First-principles data

Q: What does PBEsol+DMFT at 600 K, paramagnetic give for CrCs₂O₃ [Cmcm] (double counting: following, kelvin: 600)?
A: The gap of the paramagnet by DMFT is 0.6 eV, the paramagnet's largest lasting local moment along one axis by DMFT is 1.8 μB and the largest instantaneous local moment along one axis by DMFT is 2.19 μB.

Q: What does DFT (PBE) give for Cs4Ag3F12 [Im-3]?
A: The net moment is 0.05 μB per atom.

Task: estimate the DFT (PBE) result for WFeCsO₅ [C222₁].
Answer: energy of formation -1.93 eV per atom

Task: estimate the r²SCAN+rVV10 result for BiRb₃Br₆ [P2₁/c].
Answer: net moment 0.00 μB per atom

Q: What does r²SCAN+U give for barium nickel tetrafluoride (BaNiF₄) [Cmc2₁]?
A: The calculated band gap is 5.00 eV.

Q: What does r2SCAN meta-GGA give for Ca₂Tl₂O₅ [Cmcm] (no spin)?
A: The volume is 14.0 Å³ per atom.

Task: estimate the r²SCAN+rVV10 result for HfSCl [Pmmn].
Answer: energy of formation -1.91 eV per atom

Q: What does r2SCAN meta-GGA give for CoMn₂H₇ [Imm2]?
A: The energy of formation is -0.04 eV per atom.

Task: estimate the r2SCAN meta-GGA result for matlockite-type strontium bromide fluoride [P4/nmm].
Answer: energy of formation -3.40 eV per atom

Task: estimate the r²SCAN+rVV10 result for RbNi3Te3 [Fmmm].
Answer: volume 25.8 Å³ per atom

Q: What does r²SCAN+rVV10 give for NaFeO₂·H₂O [P2₁2₁2₁]?
A: The density is 3.07 g/cm³, the energy above competing phases is 25 meV/atom and the cohesive energy is 4.23 eV/atom.

Task: estimate the r2SCAN meta-GGA result for ReSrO₃ [Pnma].
Answer: net moment 0.00 μB per atom

Q: What does r²SCAN+U+rVV10 give for Cr₂TlCsCl₆ [Cc]?
A: The largest atomic moment is 3.43 μB, the magnetisation is 0.00 T and the lead of parallel spins over the best other order is -18.2 meV per magnetic atom.

Q: What does r²SCAN+rVV10 give for Cs4FeO2I2 [Immm]?
A: The density is 4.02 g/cm³, the energy above competing phases is 121 meV/atom and the cohesive energy is 3.37 eV/atom.

Q: What does r²SCAN+U give for CuNiO₅S [C2/c]?
A: The density is 4.47 g/cm³ and the energy above competing phases is 75 meV/atom.

Q: What does DFT (PBE) give for MnCo₃O₆ [R3]?
A: The density is 6.14 g/cm³, the cohesive energy is 4.94 eV/atom and the states at Fermi level is 0.62 per eV per atom.

Task: estimate the DFT (PBE) result for NiScSb [Pnma].
Answer: net moment 0.00 μB per atom

Q: What does DFT (PBE) give for NaAuO2 [C2/m]?
A: The volume is 14.2 Å³ per atom.

Q: What does DFT (PBEsol) give for LiFeP [P4/nmm]?
A: The logarithmic mean energy of the phonons that couple is 27.3 meV and the product of λ and the phonons' mean square energy is 175 meV².

Q: What does HSE06 hybrid DFT give for SbAsP₂Se₆ [Cm]?
A: The calculated least direct gap is 0.87 eV.

Task: estimate the r²SCAN+rVV10 result for AuTl₃Se₂ [R3̄c].
Answer: volume 31.2 Å³ per atom

Q: What does r2SCAN meta-GGA give for CoF3 [R-3c]?
A: The volume is 12.0 Å³ per atom.
Experiment gives it a volume of 12.09 Å³/atom (diffraction).

Q: What does r2SCAN meta-GGA give for LuAgNaF₅ [Pmc2₁]?
A: The volume is 12.9 Å³ per atom.

Q: What does r²SCAN+D4 give for Si₂I₃Br₂ [P1̄]?
A: The energy of formation is -0.36 eV per atom.